Simulation summary

Ni8GeSi7 (Pm) (+3% uniaxial strain along [100]) was studied in DFT (PBE), where its lattice constant a equals 5.393 Å, its lattice constant b equals 3.221 Å, its lattice constant c equals 11.47 Å, its density equals 6.157 g/cm³, its mean distance to the nearest neighbour equals 2.308 Å and its shortest distance from Si to its first shell of neighbours equals 2.293 Å.

Within DFT (PBE), AuNa2P (Cmcm) (+0.5% uniaxial strain along [001]) is found to have a lattice constant a of 8.752 Å, a lattice constant b of 6.769 Å, a lattice constant c of 5.994 Å, a density of 5.123 g/cm³, a mean distance to the nearest neighbour of 2.671 Å and a shortest distance from P to its first shell of neighbours of 2.407 Å.

Sr2MnCoO6 (P4/mmm) (-0.5% biaxial strain in the (110) plane) was studied in DFT (PBE), where its volume equals 11.2 Å³/atom.

Within DFT (PBEsol), NbTi2N3 (P-3m1) (+0.8% biaxial strain in the (0001) plane) is found to have a density of states within about 0.2 eV of the Fermi level of 0.440 states/eV per atom, an energy relative to the unstrained cell of 1.889 meV/atom and a mean in-plane stress, positive in tension of 4.145 GPa.

Within SevenNet-l3i5+D3(BJ) (machine-learned potential), Y2GeSiO7 (Cm) is found to have a bulk modulus of 129 GPa.

Mo2W2Ta (C2/m) was studied in r2SCAN meta-GGA, where its lattice constant a equals 13.15 Å, its lattice constant b equals 4.493 Å, its lattice constant c equals 2.771 Å, its density equals 15.18 g/cm³, its mean distance to the nearest neighbour equals 2.735 Å and its β of the conventional cell equals 98.20 °.

Within HSE06 hybrid DFT, a sheet of CoNbS4 (remark: doubtful: the step to a band edge, which was taken from another method's bands, may not hold here) is found to have a calculated band gap of 1.10 eV.

Within MACE-MPA-0 (machine-learned potential), Mo4InSe8 (F-43m) is found to have a longitudinal speed of sound in a polycrystal of 4.214 km/s, a transverse speed of sound in a polycrystal of 2.204 km/s and an elastic Debye temperature of 262.7 K.

Within DFT (PBE), NaAgSe (P4/nmm) (+1.5% biaxial strain in the (001) plane, other dimensions held) (remark: doubtful: the pseudopotential, basis or grid may have caused an error; without LO-TO splitting) is found to have a highest zone-center phonon frequency of 146 cm-1.

Hf3S4Se2 (P-3m1) was studied in DFT-LDA, where its volume equals 21.5 Å³/atom.

A free-standing 2D crystal of GaHO2 was studied in r2SCAN+D3(BJ), where its ionization energy equals 6.01 eV.

Within DFT (PBEsol), pyrite-type NiS2 (Pa-3) is found to have a volume of 14.0 Å³/atom. As measured, it has a volume of 15.33 Å³/atom (diffraction).

Within PET-OMAD-S+D3(BJ) (machine-learned potential), In2CdSe4 (P-42m) (+4.5% shear strain between [110] and [001]) is found to have an energy relative to the unstrained cell of 3.969 meV/atom and a shear stress of 1.041 GPa.

Within CHGNet 0.3.0 (machine-learned potential), berlinite (AlPO4) (P3121) (+3% uniaxial strain along [11-20], other dimensions held) is found to have an energy relative to the unstrained cell of 2.100 meV/atom and a uniaxial stress, positive in tension of 1.708 GPa.

Within DFT-LDA, Sn2TiS3Se3 (P3m1) is found to have a formation energy of -0.67 eV/atom.

Within LAK, WMoTe4 (P-3m1) (+2% uniaxial strain along [0001], other dimensions held) is found to have a calculated band gap of 0.85 eV.

Ta2AgLaO7 (I-4m2) (-2% uniaxial strain along [110]) was studied in DFT (PBE), where its lattice constant a equals 3.892 Å, its lattice constant c equals 21.91 Å, its density equals 7.215 g/cm³, its mean distance to the nearest neighbour equals 2.053 Å, its shortest distance from O to its first shell of neighbours equals 1.811 Å and its longest distance from O to its first shell of neighbours equals 2.297 Å.

Within SevenNet-0 (machine-learned potential), Zn2SeTe (P-6m2) is found to have a volume of 22.0 Å³/atom.

ZnMgO2 (R-3m) was studied in PET-OMat-S (machine-learned potential), where its volume equals 9.9 Å³/atom.

Within DFT-LDA, hcp La (P6_3/mmc) (-1.6% biaxial strain in the (0001) plane) is found to have a density of states within about 0.2 eV of the Fermi level of 1.740 states/eV per atom, a mean Fermi velocity of 3.932 10⁵ m/s and a mean in-plane stress, positive in tension of -0.934 GPa.

Within DFT (PBEsol), Re3B (Cmcm) (-1% biaxial strain in the (001) plane) is found to have a density of states within about 0.2 eV of the Fermi level of 0.562 states/eV per atom, an energy relative to the unstrained cell of 4.578 meV/atom and a mean in-plane stress, positive in tension of -6.125 GPa.

Within DFT (PBEsol), monoclinic HfO2 (P21/c) is found to have a hole mass (harmonic mean over directions) of 2.422 m_e.

SnK4O4 (P-43m) was studied in DFT (PBEsol), where its static dielectric constant equals 16.9.

SnGeSi2O8 (Cmmm) (-1.6% biaxial strain in the (001) plane) was studied in DFT (PBE), where its longest distance from Sn to its first shell of neighbours equals 2.029 Å and its strain normal to the (001) plane equals 1.037 %.

trirutile-type Ta2MgO6 was studied in DFT (PBEsol), where its formation energy equals -2.90 eV/atom.

A free-standing 2D crystal of SnPbO2 (+1% biaxial strain in its plane) was studied in DFT (PBE) (remark: doubtful), where its ionization energy equals 5.48 eV.

Within DFT (PBEsol), Nb2TiHfN4 (Pmm2) (+1.5% biaxial strain in the (001) plane) is found to have a volume of 10.6 Å³/atom.

Within DFT (PBE), CoCdLiF6 (P-31c) (no spin) (remark: doubtful) is found to have a calculated band gap of 1.15 eV.

Al4CuAg (P4/mmm) was studied in DFT-LDA, where its volume equals 17.0 Å³/atom.

Within LDA+U, a free-standing 2D crystal of NiClI (-1% biaxial strain in its plane) (remark: doubtful) is found to have an ionization energy of 6.06 eV.

TlAu2Y (Fm-3m) was studied in PET-OMat-S (machine-learned potential) (remark: without LO-TO splitting), where its highest zone-center phonon frequency equals 92 cm-1.

Al2Ga3InN6 (Cm) was studied in PET-OMat-S (machine-learned potential) (remark: without LO-TO splitting), where its highest zone-center phonon frequency equals 721 cm-1.